[DFT (r2SCAN)] AuIrS2 [R-3m]: mean electron effective mass = 0.38 m_e
[B1WC] ZnMoO4 [#88]: computed band gap = 2.96 eV; vs measured: ZnMoO4 (wolframite, P2/c): band gap = 3.22 eV
[hybrid DFT (HSE06)] RuRh3Al4 [#123]: lowest optical phonon at the zone centre (negative if imaginary) = 98.68 cm⁻¹
[BEEF-vdW] Gd2ScInO [#123] (remark: not the ground state): volume = 21.6 Å³/atom
[DFT-PBEsol] KNa2Sb [#225], (001) biaxial strain, ε = -0.8%: computed band gap = 0.80 eV; vs measured: unstrained KNa2Sb (Fm-3m): band gap = 1.0 eV
[BEEF-vdW] ordered Hf0.5Zr0.5B2 [#71], constrained to the HfTaB4 lattice: density of states within about 0.2 eV of the Fermi level = 0.101 states/eV per atom
[DFT-PBEsol] Ba2Er2O5 [#12]: volume = 16.7 Å³/atom
[DFT-PBEsol] LiHg2GaTe4 [I-42m] (remark: without LO-TO splitting): highest zone-center phonon frequency = 313 cm-1
[DFT-PBEsol] ZnMgPtSb [#216] (remark: doubtful: the cell is unstable against strain in DFT): elastic constant C11 = 77.48 GPa, elastic constant C12 = 111.2 GPa, elastic constant C44 = -14.87 GPa
[HISS] In2PbGeTe2 [Cm] (remark: doubtful: it includes the strain energy of another functional's geometry): energy of mixing from InGeTe and InPbTe in the R-3m structure = -5.309 meV/atom
[SCAN+rVV10] Hf3Te2 [#139], +4.5% axial strain in the [100] direction: density of states within about 0.2 eV of the Fermi level = 0.453 states/eV per atom, energy relative to the unstrained cell = 14.21 meV/atom, uniaxial stress, positive in tension = 4.492 GPa
[SG4] ordered Mg0.5Cd0.5Se0.75Te0.25 [#6]: formation energy = -0.76 eV/atom
[AM05] Ga3PSb2 [#44]: formation energy = -0.19 eV/atom
[MACE-MPA-0 (machine-learned potential)] MoNi3 [P63/mmc]: shear modulus (Hill average) = 87.54 GPa, Young's modulus (Hill average) = 229.9 GPa, elastic constant C11 = 327.4 GPa, elastic constant C12 = 144.3 GPa, elastic constant C13 = 139.6 GPa, elastic constant C33 = 345.4 GPa
[DFT (r2SCAN)] BaSbAuTe3 [#11]: hole mass (harmonic mean over directions) = 0.852 m_e
[DFT (r2SCAN)] SrCa2Zn [P4/mmm]: phonon-limited resistivity at 300 K = 19.4 μΩ cm
[DFT (r2SCAN)] TiSi3C4 [#115]: hole mass (harmonic mean over directions) = 0.639 m_e
[PET-OMat-S (machine-learned potential)] TaCu2Zn3 [P4/mmm]: formation energy = -0.07 eV/atom
[DD-RSH-CAM] B1 KF: computed band gap = 12.50 eV; vs measured: band gap = 10.8 eV
[DFT-PBEsol] Ti2Ru4RhAl3 [#99] (remark: without LO-TO splitting): highest zone-center phonon frequency = 378 cm-1
[r2SCAN+D3(BJ)] K2AuCuS2 [C2/m]: formation energy = -0.87 eV/atom
[DFT (r2SCAN)] Cu3AlS4 [I-42m], +1.5% uniaxial strain along [001]: lowest optical phonon at the zone centre (negative if imaginary) = 96.97 cm⁻¹
[hybrid DFT (HSE06)] PdNiSn4 [P4/mmm], at 6 GPa: volume = 20.2 Å³/atom
[PET-OMat-S (machine-learned potential)] In2TeSeH2 [P-6m2]: elastic constant C44 = 9.02 GPa, Poisson's ratio (Hill average) = 0.395, longitudinal speed of sound in a polycrystal = 2.919 km/s, transverse speed of sound in a polycrystal = 1.217 km/s, elastic Debye temperature = 153.6 K
[HSE03] ZrIrPdAl [#216]: density of states within about 0.2 eV of the Fermi level = 0.455 states/eV per atom, mean Fermi velocity = 5.632 10⁵ m/s
[MS0] Y2AgO2 [#139]: formation energy = -2.65 eV/atom
[hybrid DFT (HSE06)] ordered Cs0.5Rb0.5Br2 [#12]: formation energy = -1.35 eV/atom
[hybrid DFT (HSE06)] ZrRuPdSi2 [#119]: lowest optical phonon at the zone centre (negative if imaginary) = 123.7 cm⁻¹
[DFT (LDA)] KInSiGeO6 [#5] (remark: doubtful): hole mass (harmonic mean over directions) = 3.101 m_e
[DFT-PBEsol] YSc4InN6 [P3m1]: mean electron effective mass = 0.33 m_e
[DFT (LDA)] AuCu [Pmma] (remark: doubtful: it includes the strain energy of another functional's geometry): formation energy = -0.04 eV/atom; vs measured: AuCu (phase not stated): formation enthalpy = -4.46 kcal/mol (298.15 K)
[hybrid DFT (HSE06)] KBaSb [#216]: computed smallest direct gap = 1.962 eV